First-principles data

rVV10 predicts that orthorhombic C1 Te2 (space group Pbcn) ((001) plane strained biaxially by -0.8%) has a mean atomic volume of 33 Å³/atom.
r²SCAN+rVV10+SOC gives hexagonal C1 Sc1 Te1 Y1 (space group P6$_{3}$mc) a mean atomic volume of 20 Å³/atom.
PET-OMAD-S+D3(BJ) (machine-learned potential) predicts that triclinic C$_{5}$H$_{7}$N$_{11}$O$_{6}$ (space group P$\bar{1}$) (at 4 GPa) has a mean atomic volume of 8 Å³/atom. In experiments on C5H7N11O6 (P-1) at ambient pressure, the volume is 9.97 Å³/atom (150 K, diffraction).
r2SCAN meta-GGA gives Sr2Ca2Sb2S (space group I4/mmm) a mean atomic volume of 33 Å³/atom.
PET-OMat-S (machine-learned potential) gives monoclinic Nb5 Pt1 (space group C2/m) a mean atomic volume of 18 Å³/atom.
GGA-PBEsol gives trigonal ordered Sn$_{0.5}$Ge$_{0.4375}$Si$_{0.0625}$ (space group P3m1) ((11$\bar{2}$0) plane strained biaxially by +0.5%) a mean atomic volume of 29 Å³/atom.
DFT-LDA gives CsCaSbCl6 (space group P312) (remark: doubtful: it relaxed to a cell whose proportions differ from the given one's by over 8%) a mean atomic volume of 31 Å³/atom.
EAM (force field) gives Co4PtFe (space group Pmm2) a mean atomic volume of 12 Å³/atom.
GFN1-xTB (tight binding) gives SiN2 (space group Pa-3) (+1.2% uniaxial strain along [001]) a mean atomic volume of 8 Å³/atom.
r2SCAN meta-GGA predicts that orthorhombic Au1 Ca1 La1 S1 Se2 (space group Cmcm) (at 8 GPa) has a mean atomic volume of 22 Å³/atom.
BEEF-vdW gives trigonal S1 Te1 W1 (space group P3m1) a mean atomic volume of 23 Å³/atom.
GGA-PBEsol predicts that W3Zn3O8 (space group R-3m) has a mean atomic volume of 11 Å³/atom.
GGA-PBEsol gives orthorhombic Pb1 S2 (space group Pnma) a mean atomic volume of 26 Å³/atom.
DFT-LDA gives orthorhombic Cl1 O1 Tl1 (space group Pmmn) a mean atomic volume of 20 Å³/atom.
SCAN predicts that B2 CoGa (space group Pm$\bar{3}$m) (uniaxially strained by +3.6% along [001]) has a mean atomic volume of 12 Å³/atom. In the lab, unstrained CoGa (Pm-3m) shows a volume of 11.92 Å³/atom (diffraction).
HSE06 hybrid DFT gives rhombohedral As2 Ca1 Li4 (space group R$\bar{3}$m) a mean atomic volume of 18 Å³/atom.
PET-OMat-S (machine-learned potential) predicts that monoclinic Cd3 Mg2 S1 Se3 Te1 (space group Cm) has a mean atomic volume of 29 Å³/atom.
HSE06 hybrid DFT gives geikielite (MgTiO$_{3}$) (uniaxially strained by -4.5% along [0001]) a mean atomic volume of 10 Å³/atom. Experimentally, unstrained MgTiO3 (R-3) has a volume of 10.26 Å³/atom (diffraction).
SCAN+rVV10 gives L12 MnPt3 (space group Pm-3m) a mean atomic volume of 14 Å³/atom. When it is measured, the volume is 14.83 Å³/atom (diffraction).
HSE06 hybrid DFT gives zinc-blende BeS (space group F-43m) (+1.5% biaxial strain in the (111) plane) a mean atomic volume of 15 Å³/atom.
GGA-PBEsol predicts that tetragonal In2 O6 W1 (space group I$\bar{4}$2m) has a mean atomic volume of 13 Å³/atom.
GGA-PBEsol predicts that pyrochlore Bi$_{2}$Sn$_{2}$O$_{7}$ (space group Fd$\bar{3}$m) (uniaxially strained by -1% along [110]) has a mean atomic volume of 14 Å³/atom.
GGA-PBEsol predicts that PdTe (space group Fm-3m) has a mean atomic volume of 21 Å³/atom. As measured, PdTe (P63/mmc) has a volume of 21.17 Å³/atom (diffraction).
MS-PBEl predicts that tetragonal Co1 Pt1 Si2 Sr2 (space group P$\bar{4}$m2) has a mean atomic volume of 24 Å³/atom.